DFT results

Formula & Symmetry & Case & experiment & Theory & Remark & Result \\
\hline
BiSbTe3 & - & sheet & - & HSE06@PBE & - & calculated smallest direct gap 0.786 eV \\
W$_{2}$S$_{3}$Se & - & 2D sheet & - & r2SCAN & doubtful: it includes the strain energy of another functional's geometry & formation energy -0.82 eV per atom \\
alpha-NaAlO$_{2}$ & - & -2.4% isotropic strain within the (0001) plane & - & HSE06@PBE & - & calculated smallest direct gap 6.716 eV \\
Hf$_{3}$Zr$_{3}$SiC$_{2}$N$_{3}$ & Cm & +1.6% isotropic strain within the (001) plane & - & MS2 & - & density of states within about 0.4 eV of the Fermi level 0.270 states/eV per atom \\
TiSiC2 & Cm & +1.6% biaxial strain in the (001) plane & - & PBE & - & volume 12.1 Å³ per atom \\
Ca$_{3}$ZnO$_{4}$ & Pm$\bar{3}$m & - & - & r2SCAN & - & formation energy -2.75 eV per atom \\
W$_{2}$Se$_{3}$Te & - & 2D sheet & - & PBE & - & hole mass (harmonic mean over directions) 0.459 m_e \\
SiSn & R$\bar{3}$m & - & - & LDA & - & volume 26.2 Å³ per atom \\
HfSn$_{3}$O$_{8}$ & Pmmm & +4.5% isotropic strain within the (010) plane & - & HSE06@PBE & - & calculated band gap 2.58 eV \\
Pb$_{2}$HfSnO$_{6}$ & P4mm & (001) biaxial strain, ε$_{∥}$ = +1%, ε$_{⊥}$ = 0 & - & rev-vdW-DF2 & - & calculated smallest direct gap 2.470 eV \\
CdO & F$\bar{4}$3m & - & CdO (Fm-3m): volume = 12.94 Å³/atom (diffraction) & PBE & - & volume 17.2 Å³ per atom \\
Hf$_{3}$Zr$_{2}$O$_{10}$ & I4/mmm & +3% isotropic strain within the (001) plane & - & MACE-MPA-0 (machine-learned potential) & - & energy relative to the unstrained cell 35.70 meV/atom; mean in-plane stress, positive in tension 16.36 GPa \\
NaLiCu$_{2}$Se$_{2}$ & Immm & - & - & PBEsol & - & longest distance from Cu to its first shell of neighbours 2.258 Å \\
magnesite (MgCO$_{3}$) & R$\bar{3}$c & +1.5% isotropic strain within the (11$\bar{2}$0) plane & unstrained MgCO3 (R-3c): volume = 9.29 Å³/atom (diffraction) & PBE & - & volume 9.8 Å³ per atom \\
Ba$_{2}$SrTi$_{3}$O$_{9}$ & P$\bar{3}$m1 & -3% axial strain in the [11$\bar{2}$0] direction & - & rigid-ion Morse (force field) & - & energy relative to the unstrained cell 9.091 meV/atom; uniaxial stress, positive in tension -7.900 GPa \\
CSi$_{2}$O$_{6}$ & C222 & - & - & r2SCAN & doubtful & hole mass (harmonic mean over directions) 2.419 m_e \\
Sr$_{2}$CaTi$_{2}$O$_{7}$ & I4mm & shear strain of +0.75% between the [001] and [110] directions & - & rigid-ion Morse (force field) & - & energy relative to the unstrained cell 0.146 meV/atom; shear stress 0.493 GPa \\
Zr$_{5}$Sn$_{3}$O & P6$_{3}$/mcm & shear strain of +2.25% between the [0001] and [1$\bar{1}$00] directions & - & r2SCAN & - & density of states within about 0.4 eV of the Fermi level 0.480 states/eV per atom; energy relative to the unstrained cell 1.726 meV/atom; shear stress 1.325 GPa \\
TiF$_{2}$Cl$_{2}$ & Cmmm & -0.5% isotropic strain within the (010) plane & - & rev-vdW-DF2 & doubtful & mean electron effective mass 1.44 electron masses \\
RhCu$_{3}$ & Cmme & - & - & PET-OMat-S (machine-learned potential) & - & formation energy 0.11 eV per atom \\
AgP$_{2}$VSe$_{6}$ & C2 & - & - & MACE-MPA-0 (machine-learned potential) & doubtful: it includes the strain energy of another functional's geometry & formation energy -0.27 eV per atom \\
BaMnSb2 & I4/mmm & at 1.5 GPa & - & r²SCAN+rVV10 & - & net magnetic moment 0.00 μB per atom \\
MnFe$_{3}$ & C2/m & - & - & PET-OMat-S (machine-learned potential) & - & volume 11.0 Å³ per atom \\
CsCaI2Br & Pmmm & -2% biaxial strain in the (001) plane & - & PBEsol & - & calculated band gap 3.62 eV \\